Computed values

- Al5 In1 N6 in P2/m: PET-MAD-S 1.6 (machine-learned potential) atomic volume 9.0 Å³/atom
- B2NP in P-6m2: DFT-LDA atomic volume 11.7 Å³/atom
- Al1 Re2 Sb1 Y2 in Amm2: r²SCAN D(E) averaged from about 0.2 eV below to about 0.2 eV above EF 0.643 states/eV per atom
- O4 Sb1 Sc1 in Cmmm, under +5.4% shear between [001] and [010]: mBJ (remark: doubtful: the differences between the cells may be largely numerical noise or rounding) electron band mass 0.42 m0
- S2 Te1 Zn3 in P3m1: optB88-vdW Voigt–Reuss–Hill shear modulus 25.74 GPa, isotropic Young's modulus in the Voigt–Reuss–Hill (VRH) scheme 67.96 GPa, elastic stiffness c11 102.3 GPa, elastic stiffness c12 42.31 GPa, elastic stiffness c13 39.84 GPa
- Hf2 K1 La1 O6 in I-42m: r²SCAN atomic volume 13.6 Å³/atom
- GaVO4 in Cmmm, at 5 GPa: GGA-PBE directional harmonic mean hole mass ⟨1/mh*⟩⁻¹ 1.829 m0
- Pd1 Pt1 Si4 Ti2 in Pm: r²SCAN D(E) averaged from about 0.2 eV below to about 0.2 eV above EF 0.380 states/eV per atom
- AgNO3 (silver(I) nitrate) in R-3c: DFT-LDA electron band mass 1.81 m0
- Nb3 Sb1 in Pm-3n: GGA-PBEsol atomic volume 17.9 Å³/atom [experiment: volume 18.24 Å³/atom (diffraction)]
- TaNbBi2 in Imm2: PET-OMat-S (machine-learned potential) (remark: without LO-TO splitting) top zone-centre optical mode 198 cm-1
- Co3 Pb2 S2 in R-3m: DFT-LDA D(E) averaged from about 0.2 eV below to about 0.2 eV above EF 0.863 states/eV per atom, highest spin moment of any atom 0.000 μB
- Ba2 O6 Pr1 Sb1 in Fm-3m, +1.6% (110) biaxial strain: GGA-PBEsol magnetic moment per atom 0.20 Bohr magnetons per atom
- ordered Zr0.25Hf0.75Si in Pm, under an applied pressure of 2 GPa: DFT-LDA atomic volume 16.3 Å³/atom
- Cr1 Li1 O6 Si2 in C2/c, FM ordering: AM05 magnetic moment per atom 0.30 Bohr magnetons per atom
- B1 Ga1 In4 N6 in Cm: r²SCAN crystal density 6.778 g/cm^3, mean nearest-neighbor separation 1.870 angstrom, cell length a 5.764 angstrom, cell parameter along the b axis 10.02 angstrom, unit-cell parameter c 5.294 angstrom, ∠(a, c) of the conventional cell 90.02 deg